Computed values

ordered In$_{0.5}$Ga$_{0.5}$Te (P6$_{3}$mc) by PBE+D3 (remark: doubtful: it includes the strain energy of another functional's geometry) -> formation energy -0.3 eV per atom
Li$_{2}$TaNbO$_{6}$ (R$\bar{3}$), -1.2% (0001) biaxial strain by GGA-PBEsol -> volume per atom 10 A^3/atom
Hf$_{2}$CoNi$_{2}$Si$_{4}$ (Imm2), at a pressure of 2.5 GPa by PET-MAD-S 1.6 (machine-learned potential) -> volume per atom 15 A^3/atom
anatase TiO$_{2}$ (I4$_{1}$/amd), under uniaxial strain of +2% in the [001] direction by GGA-PBE -> strain energy E$_{s}$ 1.315 meV per atom, uniaxial tensile stress (negative in compression) 2.042 GPa
RbInSiO$_{4}$ (P6$_{3}$) by GGA-PBE -> calculated E$_{gap}$ 2.8 eV
YAlN$_{2}$ (P3m1) by GGA-PBEsol -> C33 206.1 GPa, C44 35.07 GPa, Poisson's ratio ν$_{H}$ in the Hill approximation 0.360, longitudinal sound speed in the polycrystalline material 6.780 km s⁻¹, S-wave velocity of the polycrystalline material 3.168 km s⁻¹, elastic Debye temperature θ$_{D}$ 439.7 K
Ru3Ir5 (Amm2), -1.2% biaxial strain in the (001) plane by r²SCAN -> cell parameter a 4.295 Å, b-axis length 5.391 Å, cell parameter along the c axis 9.544 Å, density ρ 19.00 g/cm³, mean NN distance 2.658 Å, smallest first-neighbour distance of iridium 2.657 Å
Y3NbO7 (Cmmm) by HSE06@PBE -> calculated lowest direct bandgap 4.780 eV
ordered In$_{0.5}$Ga$_{1.5}$O$_{3}$ (R3), +1% (0001) biaxial strain by LDA -> ε$_{zz}$ (z normal to the (0001) plane) -0.847 %
In$_{2}$GaAs$_{3}$ (Imm2) by GGA-PBEsol -> formation energy -0.2 eV per atom
MnPbO$_{4}$ (Cmmm), using the MnSnO$_{4}$ cell parameters by mBJ -> highest spin magnetic moment among all atomic sites 2.588 μ_B
NbN (Fm-3m), on the lattice of ZrN by PET-OMat-S (machine-learned potential) -> polycrystalline shear modulus in the Voigt-Reuss-Hill approximation 71.75 GPa, isotropic Young's modulus in the Voigt–Reuss–Hill (VRH) scheme 191.4 GPa, C11 357.0 GPa, C12 109.8 GPa, C44 49.03 GPa, Poisson's ratio ν$_{H}$ in the Hill approximation 0.334; vs experimental value: unstrained NbN (Fm-3m): shear modulus 165 GPa (Voigt average of elastic constants measured by neutron scattering), Young's modulus 400 GPa (sound velocity), C11 608 GPa (295 K, neutron scattering), C12 134 GPa (295 K, neutron scattering), C44 117 GPa (295 K, neutron scattering), Poisson's ratio 0.26 (sound velocity)
SnSSe (P6$_{3}$mc) by B3PW91 -> calculated lowest direct bandgap 2.017 eV
Ca2ZrTiO6 (P4/mmm) by GGA-PBEsol -> formation energy -3.2 eV per atom
Al$_{2}$B$_{3}$Sb$_{5}$ (R3m) by LDA -> electronic density of states near the Fermi level (within about 0.2 eV) 0.066 states/eV per atom
NiAs-type CrSb by r²SCAN -> electronic density of states near the Fermi level (within about 0.2 eV) 0.462 states/eV per atom, avg. Fermi velocity v$_{F}$ 4.674 10⁵ m/s, spin polarisation of the electronic states near the Fermi level 74.73 %, highest spin magnetic moment among all atomic sites 3.378 μ_B; vs experimental value: ordered moment 3.2 μB (for Cr, give or take 0.4, at 25 K, by polarised neutron diffraction, on a single crystal)